Calculated properties

rVV10 predicts that CS2 in P42/mnm has an E_f of 0.14 eV per atom.
PBEsol predicts that rutile NiF2 in P42/mnm (remark: not the ground state) has an atomic volume of 11.0 Å^3/atom. Experimentally, NiF2 (P42/mnm) has a volume of 11.11 Å³/atom (diffraction).
HSE06 gives orthorhombic Pb2 S3 Se1 in Cmmm an atomic volume of 24.5 Å^3/atom.
PBEsol gives cubic Ag3 Hf1 Na1 Te4 in P-43m an atomic volume of 31.2 Å^3/atom.
r²SCAN gives trigonal Al1 Ga3 N4 in P3m1 an electron effective mass of 0.22 mₑ.
vdW-DF3-opt1 predicts that C40 TaSi2 has a mean density of states in a window of roughly ±0.2 eV centred on EF of 0.369 states/eV per atom.
r2SCAN+D3(BJ) gives monoclinic S1 Sb2 Te2 in Cm (at 3 GPa) a maximum first-shell Te–neighbour separation r_max of 3.223 Å and a ΔV/V of -9.522 %.
r2SCAN50 predicts that CrF6 in R-3 (at 4 GPa) has a calculated energy gap of 5.97 eV.
HSE06+D3 gives monoclinic C20H28Br2O4 in P21/c (at 2 GPa) a calculated energy gap of 4.88 eV.
r²SCAN gives YScO3 in Pnma (+0.5% uniaxial strain along [100]) an energy at which optical absorption first reaches 10 per micrometre of 5.423 eV, a reflectance at 589 nm of 12.91 %, a refractive index at a wavelength of 589 nm of 2.122, an extinction coefficient k at 589 nm of 0.000, a refractive index at a wavelength of 193 nm of 2.843 and an extinction coefficient k at 193 nm of 0.993.
HSE06+D3 predicts that triclinic C12H12N2Te2 in P-1 (at 6 GPa) has a calculated direct gap Eg,dir of 1.865 eV and a mh* (harmonic average over directions) of 0.800 mₑ.
r2SCAN+rVV10 predicts that monoclinic C4H8CuN2O4 in P21/c (at 6 GPa) has a maximum site-projected spin moment of 0.642 μB.
LDA predicts that K2Se5 in C2/m (at 1 GPa) has a mh* (harmonic average over directions) of 0.426 mₑ.
r²SCAN gives Hf4Ru5Li in P4/mmm an E_f of -0.59 eV per atom.
PET-OMat-S (machine-learned potential) gives cubic Pd1 Te1 in Fm-3m (+1.5% equibiaxial strain in (001)) a strain energy Es of 6.047 meV/atom and an average in-plane stress (tensile positive) of 2.703 GPa.
PBEsol+DMFT gives rhombohedral Te3 Ti2 in R-3 a largest long-lived d-shell local moment in the paramagnetic state of 0.391 μB, a highest instantaneous on-site magnetic moment of the d electrons of 1.654 μB and an effective mass enhancement of 1.338.
PBEsol gives rhombohedral Bi1 O6 Sc3 in R-3 an energy at which optical absorption first reaches 10 per micrometre of 3.852 eV, a reflectance at 589 nm of 17.84 %, a refractive index at a wavelength of 589 nm of 2.463, an extinction coefficient k at 589 nm of 0.000, a refractive index at a wavelength of 193 nm of 2.147 and an extinction coefficient k at 193 nm of 1.609.
MACE-MPA-0 (machine-learned potential) predicts that rhombohedral Cr1 Nb2 Ta1 W4 in R-3m has an E_f of -0.01 eV per atom.
GFN1-xTB (tight binding) gives monoclinic C3 Ge1 Si2 in Cm (+1.6% biaxial strain in (100), no Poisson relaxation) an electron effective mass of 0.76 mₑ.
HSE06 predicts that tetragonal scheelite BiVO4 (ε_[001] = -3%, uniaxial) has a cell parameter a of 5.158 Å, a lattice parameter c of 11.28 Å, a mass per unit volume of 7.168 g/cm³, a mean nearest-neighbor separation of 1.830 Å, a minimum first-shell distance around O of 1.710 Å and a maximum first-shell O–neighbour separation r_max of 1.710 Å. As measured, unstrained BiVO4 (pucherite, Pbcn) has a density of 6.63 g/cm³ (calculated from unit cell, X-ray). As measured, unstrained BiVO4 (tetragonal scheelite type, I41/a) has a = 5.147, c = 11.722 Å.
PBEsol gives Mn6Si in R-3m an atomic volume of 10.7 Å^3/atom.
MACE-MPA-0 (machine-learned potential) gives La2Pd2Ag in Cmmm an arithmetic mean of the Voigt and Reuss shear moduli of 19.37 GPa, an aggregate Young's modulus Y (VRH) of 52.20 GPa, a Poisson's ratio (Voigt–Reuss–Hill average) of 0.347, a polycrystalline longitudinal sound velocity of 3.234 km/s, a polycrystalline shear wave velocity of 1.565 km/s and a ΘD (elastic) of 178.8 K.
HSE06 predicts that Cs2K4I5Br in Amm2 (+5.4% shear strain between [001] and [010]) has an electron effective mass of 0.37 mₑ.
r²SCAN predicts that Pd3Ag2Pb in Cmmm has a calculated energy gap of 0.00 eV.
MS-B86bl gives tetragonal Bi1 Cu1 Sr1 in P4/nmm an E_f of -0.48 eV per atom.
PET-OMat-S (machine-learned potential) gives rhombohedral Li1 Mn1 Ru2 in R-3m (at 6 GPa) an atomic volume of 11.8 Å^3/atom.
LDA gives cubic Cu1 Rh2 Te4 in Fd-3m an atomic volume of 23.0 Å^3/atom.
PET-OMat-S (machine-learned potential) predicts that orthorhombic Ni1 Pt4 Ru1 Si4 in Amm2 (ε_[100] = +0.5%, uniaxial) has a strain energy Es of 0.243 meV/atom and an axial stress under uniaxial loading (tensile positive) of 1.045 GPa.
MACE-MPA-0 (machine-learned potential) predicts that cubic Nb15 Sn1 in Pm-3m has a polycrystalline longitudinal sound velocity of 4.895 km/s, a polycrystalline shear wave velocity of 1.701 km/s and a ΘD (elastic) of 218.3 K.
PBEsol predicts that rhombohedral Ba1 I1 Sb1 Sr1 in R3m has a lowest q = 0 optical phonon frequency ν_opt (minus sign if imaginary) of 54.19 1/cm.
r²SCAN predicts that tetragonal Co2 Ga2 Ir1 Mn2 Pd1 in P-4m2 (-1.2% equibiaxial strain in (001)) has a magnetic moment of 1.19 μB per atom.
r²SCAN gives In2NSb in R3m an atomic volume of 24.1 Å^3/atom.